AlGa2Zr4C6 [P63/mmc, No. 194], spin-restricted by r²SCAN => ρ_calc 6.16 g/cm3, cohesive energy of the solid 6.52 eV atom⁻¹, DOS(EF) 0.075 per eV per atom
In3VO7 [Cmcm] by r2SCAN+U => shear modulus 70 GPa, modulus of elasticity 185 GPa
Ga4Gd [Imma, No. 74] by r²SCAN => ρ_calc 7.66 g/cm3, energy above the convex hull of competing phases 36 meV atom⁻¹, cohesive energy of the solid 3.51 eV atom⁻¹, DOS(EF) 0.33 per eV per atom
argutite (germanium(IV) oxide) by r2SCAN+rVV10 => average volume per atom 9.2 Å³ per atom [experiment: volume = 9.21 Å³/atom (diffraction)]
Al3CuAs2Se2 [P-4m2, No. 115] by r2SCAN+rVV10 => elongation of the equilibrium crystal shape 1, equilibrium crystal shape (ECS) sphericity Ψ 0.85
pyroxene MnSrGe2O6 by r2SCAN+U+rVV10 => B0 106 GPa
Ba2Si3O8 [P21], interstitial Zn by r2SCAN, against HSE06's band edges => donor level below the CBM 2.31 eV, EA − EV 5.92 eV, deepest defect transition level, from the nearer of the VBM and CBM 2.31 eV
GaEr7Na24Br48 [P-1, No. 2] by r2SCAN+rVV10 => formation enthalpy -1.86 eV atom⁻¹
InDy2Te [Cmcm, No. 63], neutral indium vacancy (VIn) by r2SCAN+rVV10 (remark: 4f moments left out) => total magnetic moment change ΔM upon vacancy formation 0.00 μ_B
CuAlSeS [Cc] by r²SCAN => high-frequency dielectric constant ε∞ (r2SCAN) 6.47
Pd3MgP16F48 [F-43m, No. 216] by r2SCAN+rVV10 => average volume per atom 16.0 Å³ per atom
Hg8Cd3MoTe12 [P1], (01-1) surface by r2SCAN+rVV10 (remark: perhaps lowered by a distortion) => E_surf 0.32 J m-2